| crystal | symmetry | case | method | remark | top optical phonon [cm⁻¹] | observed |
|---|---|---|---|---|---|---|
| KScTi2O6 | Amm2, No. 38 | - | SevenNet-l3i5 (machine-learned potential) | without LO-TO splitting | 762 | - |
| MoWS2Te2 | P-6m2 | - | PBE+D3(BJ) | without LO-TO splitting | 404 | - |
| ScBiAl2O6 | R3 | +0.8% uniaxial strain along [0001] | GGA-PBE | without LO-TO splitting | 689 | - |
| ScV2N2Cl | P-6m2 | - | PET-MAD-S 1.6 (machine-learned potential) | without LO-TO splitting | 523 | - |
| 2H-gallium arsenide | - | +2.4% uniaxial strain along [11-20] | GGA-PBE | without LO-TO splitting | 254 | GaAs (P63mc): highest zone-centre phonon = 267 cm⁻¹ (nanostructure, Raman scattering at room temperature) |
| B20 cobalt monosilicide | - | -4.5% biaxial strain in the (001) plane | LDA | without LO-TO splitting | 519 | unstrained CoSi (P213): highest zone-centre phonon = 420 cm⁻¹ (single crystal, infrared reflectivity) |
| RuSi2 | Fm-3m, No. 225 | on the lattice of CoSi2 | GGA-PBE | without LO-TO splitting | 384 | - |
| 3C-silicon carbide | F-43m, No. 216 | +1% biaxial strain in the (001) plane | GGA-PBE | without LO-TO splitting | 764 | unstrained SiC (3C (zinc blende), F-43m): highest zone-centre phonon = 797.5 cm⁻¹ (292 K, FTIR reflectance) |
| pyrite iron disulfide | Pa-3, No. 205 | - | MACE-MPA-0 (machine-learned potential) | without LO-TO splitting | 387 | highest zone-centre phonon = 430 cm⁻¹ (pyrite, cubic, single crystal, 300 K, micro-Raman) |
| MnCo7 | P4/mmm, No. 123 | - | MEAM (force field) | without LO-TO splitting | 245 | - |
| LiPt2S3 | R-3m, No. 166 | - | GGA-PBEsol | without LO-TO splitting | 356 | - |
| β-cristobalite silica | Fd-3m, No. 227 | +2.4% uniaxial strain along [111] | PET-OMAD-S+D3(BJ) (machine-learned potential) | without LO-TO splitting | 1177 | unstrained SiO2 (P42/mnm): highest zone-centre phonon = 966.2 cm⁻¹ (Raman) |
| NaCuSe | P4/nmm, No. 129 | - | GGA-PBEsol | without LO-TO splitting | 188 | - |
| ordered In0.5Ga0.5N | P3m1, No. 156 | - | GFN1-xTB (tight binding) | without LO-TO splitting | 466 | - |
| Sr2N | R-3m | - | GGA-PBEsol | without LO-TO splitting | 359 | - |
| wurtzite indium antimonide | - | - | LDA | without LO-TO splitting | 182 | InSb (F-43m): highest zone-centre phonon = 179.5 cm⁻¹ (300 K, THz-TDS and far-FTIR reflectivity) |
| sudburyite (PdSb) | P63/mmc | +1.5% biaxial strain in the (10-10) plane | MACE-MPA-0 (machine-learned potential) | without LO-TO splitting | 170 | - |
| Fe3CoNi2P3 | Amm2 | - | PET-OMat-S (machine-learned potential) | without LO-TO splitting | 427 | - |
| cubic perovskite rubidium cadmium fluoride | - | +1.5% shear strain between [001] and [110] | GGA-PBEsol | without LO-TO splitting | 420 | - |
| NiCu2Li | P4/mmm, No. 123 | on the lattice of NiCu2Zn | LDA | without LO-TO splitting | 438 | - |
| tantalum arsenide (TaAs) | I4_1md, No. 109 | - | r²SCAN | without LO-TO splitting | 258 | highest zone-centre phonon = 261 cm⁻¹ (at room temperature, by polarised Raman scattering, on a single crystal) |
| SnCdSeTe | R3m, No. 160 | on the lattice of SnGeSeTe | rVV10 | without LO-TO splitting | 133 | - |
| Al2CoCu | P4/mmm, No. 123 | - | MACE-MPA-0 (machine-learned potential) | without LO-TO splitting | 346 | - |
| ScSbSeTe2 | - | sheet | PET-OMat-S (machine-learned potential) | without LO-TO splitting | 236 | - |
| hcp Pd | P63/mmc | +4.5% shear strain between [1-100] and [0001] | MEAM (force field) | without LO-TO splitting | 195 | - |
| half-Heusler titanium cobalt antimonide | F-43m, No. 216 | -1.2% uniaxial strain along [110] | GGA-PBEsol | without LO-TO splitting | 270 | unstrained TiCoSb (half-Heusler, F-43m): highest zone-centre phonon = 264 cm⁻¹ (300 K, Raman spectroscopy) |
| HfPtSi | F-43m, No. 216 | on the lattice of TiPtSi | MACE-MPA-0 (machine-learned potential) | without LO-TO splitting | 311 | - |
| ordered Al0.5Sc0.25In0.25N | R3m, No. 160 | - | PET-MAD-S 1.6+D3(BJ) (machine-learned potential) | without LO-TO splitting | 755 | - |
| RbTe2Se6 | R-3m, No. 166 | - | PET-MAD-S 1.6 (machine-learned potential) | without LO-TO splitting | 184 | - |
| MgGe2ZrO5 | P3m1, No. 156 | -0.75% biaxial strain in the (0001) plane | r²SCAN+rVV10 | without LO-TO splitting | 772 | - |
| lanthanum yttrium oxide (LaYO3) | P3m1, No. 156 | at 10 GPa | PET-OMat-S (machine-learned potential) | without LO-TO splitting | 508 | - |
| lead metastannate (PbSnO3) | Amm2, No. 38 | - | GGA-PBE | without LO-TO splitting | 606 | - |